Compound; Symmetry; Case; Theory; Average volume per atom [Å^3/atom]; lab value
Ca2OTe; P4/nmm; -; DFT (r2SCAN); 22.9; -
CaAgInSe3; Cm; -; hybrid DFT (HSE06); 30.7; -
As3GaNi4; P-6m2; -; DFT (PBEsol); 13.8; -
Mg2CdZn3Se6; P3m1; -; DFT (r2SCAN); 24.9; -
CaCsF4Tl; I4mm; -; PET-MAD-S 1.6 (machine-learned potential); 20.4; -
Ag2LuSe6Sr2Y; Cm; -; SevenNet-l3i5 (machine-learned potential); 26.3; -
CdMgS4Zn2; I-4; -; rev-vdW-DF2; 21.9; -
Cd4SSe2Te; R3m; under biaxial strain of -2% in the (10-10) plane; hybrid DFT (HSE06); 29.0; -
C3OZr4; Pm-3m; -; hybrid DFT (HSE06); 12.6; -
AlO3Sc; P21/m; under biaxial strain of -1.5% in the (100) plane; rigid-ion Morse (force field); 11.5; unstrained AlO3Sc (Pnma): volume = 9.30 Å³/atom (293 K, diffraction)
Cu8Ru; I4/mmm; at a pressure of 3 GPa; DFT (r2SCAN); 11.6; -
Ge2Si2TaW; C2/m; -; PET-MAD-S 1.6 (machine-learned potential); 14.7; -
FTeY; P63mc; -; SCAN+rVV10; 23.9; -
C2Cl4S2; P21/c; at a pressure of 3 GPa; HSE06+D3(BJ); 18.5; -
A15 AuTa3; -; +1% axial strain in the [001] direction; EAM (force field); 19.0; unstrained AuTa3 (Pm-3n): volume = 17.78 Å³/atom (diffraction)
TaTiN2; P321; -; DFT (PBEsol); 10.7; -